formula; symmetry; case; experiment; method; remark; result
BSeF; R3m, #160; -; -; PET-MAD-S 1.6+D3(BJ) (machine-learned potential); -; "Voigt–Reuss–Hill shear modulus 24.92 GPa; VRH Young's modulus 59.90 GPa; c11 163.5 GPa; c12 30.56 GPa; c13 3.62 GPa; c33 22.94 GPa"
Sc3RhZn2; P4/mmm, #123; -; -; r2SCAN+D3(BJ); -; density of states within about 0.4 eV of the Fermi energy 0.612 states/eV per atom
NiAgC4N4; Cmcm, #63; -; -; r2SCAN+D3(BJ); -; net magnetization 0.10 μB per atom
SrZn2InSi; I4mm, #107; -; -; PET-OMat-S (machine-learned potential); without LO-TO splitting; highest Γ-point phonon frequency 272 cm-1
PtNi2Al; I-4m2, #119; -; -; vdW-DF-C09; -; average volume per atom 12.4 Å³ per atom
Sc3InB4; Pmmm, #47; -; -; r²SCAN; -; "a 3.168 angstrom; cell parameter along the b axis 3.570 angstrom; c-axis length 9.116 angstrom; ρ 4.718 g/cm3; average nearest-neighbor distance 2.184 angstrom"
LaYTl2Te4; P2/m, #10; -; -; vdW-DF-cx; doubtful; me* 0.62 m₀
Sr3Ca5Ru2N8; P1; -; -; r²SCAN; -; ω_max(Γ) of the simulation cell 726.6 cm-1
Ir2RhAl3; Cmmm, #65; +1% equibiaxial strain in (001); -; r²SCAN; -; "a 4.268 angstrom; cell parameter along the b axis 12.80 angstrom; c-axis length 2.964 angstrom; ρ 11.65 g/cm3; average nearest-neighbor distance 2.593 angstrom; min. Ir–1NN distance 2.597 angstrom"
SnZr2S3Se3; P3m1; -; -; HSEsol; -; calculated band gap 1.18 eV
PbSn4Se5; C2/m, #12; -; -; GGA-PBEsol; without LO-TO splitting; highest Γ-point phonon frequency 140 cm-1
RbMg4Sb3; P4/mmm, #123; -; -; vdW-DF2; -; "harmonic average of the effective mass of holes over crystal directions 0.620 m₀; Voigt–Reuss–Hill shear modulus 8.87 GPa; VRH Young's modulus 23.25 GPa; c11 55.67 GPa; c12 6.33 GPa"
Sr2CaSbBr2Cl; P4/mmm, #123; -; -; PET-OMAD-S (machine-learned potential); -; "Voigt–Reuss–Hill shear modulus 18.26 GPa; VRH Young's modulus 45.79 GPa; c11 71.61 GPa; c12 9.55 GPa; c13 9.17 GPa; c33 80.68 GPa"
InGa5NPBi4; Pmm2; -; -; HSE; -; calculated band gap 0.00 eV
NbNi5; F-43m, #216; under an applied pressure of 2 GPa; -; r²SCAN; -; average volume per atom 11.5 Å³ per atom
CN6O; Pnma, #62; under an applied pressure of 2 GPa; -; MACE-MPA-0+D3(BJ) (machine-learned potential); -; wavenumber of the lowest-lying optical phonon at the Brillouin zone centre (negative if imaginary) 34.72 cm-1
Pb2Zn3Se3Te2; R3m, #160; using the Cd2Zn3Se3Te2 cell parameters; -; r²SCAN; -; wavenumber of the lowest-lying optical phonon at the Brillouin zone centre (negative if imaginary) -38.61 cm-1
PdPtSi2; Pmc21; -; -; AM05; -; average volume per atom 14.6 Å³ per atom
Fr2MnI2Cl4; I4/mmm, #139; -; -; r²SCAN; -; "ρ 4.790 g/cm3; average nearest-neighbor distance 2.723 angstrom; a 8.128 angstrom; c-axis length 9.408 angstrom; mean Cl NN distance 2.279 angstrom; mean I NN distance 2.795 angstrom"
NaPCO; R-3, #148; -; -; GGA-PBEsol; doubtful; me* 1.70 m₀
CaS2; Cmcm, #63; -; -; HSE; -; wavenumber of the lowest-lying optical phonon at the Brillouin zone centre (negative if imaginary) -53.95 cm-1
ordered Mg0.25Zn0.75O; P-4m2, #115; -; Mg0.25Zn0.75O (alloy, wurtzite, P63mc): band gap = 3.8 eV (film, 300 K, optical absorption); PBEsol0; -; calculated direct band gap 3.536 eV
CuO; R3m, #160; -; CuO (C2/c): volume = 9.85 Å³/atom (diffraction); HSE; -; average volume per atom 11.2 Å³ per atom
Sc2InGaN4; Cmmm; -; -; PET-OMAD-S (machine-learned potential); -; bulk modulus B0 193 GPa
PbCd4Se5; Imm2; +3.6% shear strain between [100] and [010]; -; GGA-PBEsol; -; "elastic strain energy 0.777 meV per atom; tangential stress 0.231 GPa"
Be2CdZnSe4; Amm2, #38; -; -; rMGGAC; -; harmonic average of the effective mass of holes over crystal directions 0.457 m₀
CaZrIr2Al; I-4m2, #119; -; -; r2SCAN+D3(BJ); -; average volume per atom 19.9 Å³ per atom
In2Ga5Sb7; I-4m2, #119; -; -; r²SCAN; without LO-TO splitting; highest Γ-point phonon frequency 221 cm-1
Sc3TiBi2P2; P3m1, #156; -; -; SevenNet-l3i5 (machine-learned potential); -; formation energy from the elements -1.03 eV per atom
ordered KSe0.5S0.5; P63mc, #186; -; -; GGA-PBEsol; doubtful; ε(0) 7.0
BiInSb2Se6; R3m; -; -; rVV10; -; calculated band gap 0.21 eV
Mg3Au2Cu; Cmmm; -; -; HSE; -; density of states within about 0.2 eV of the Fermi energy 0.257 states/eV per atom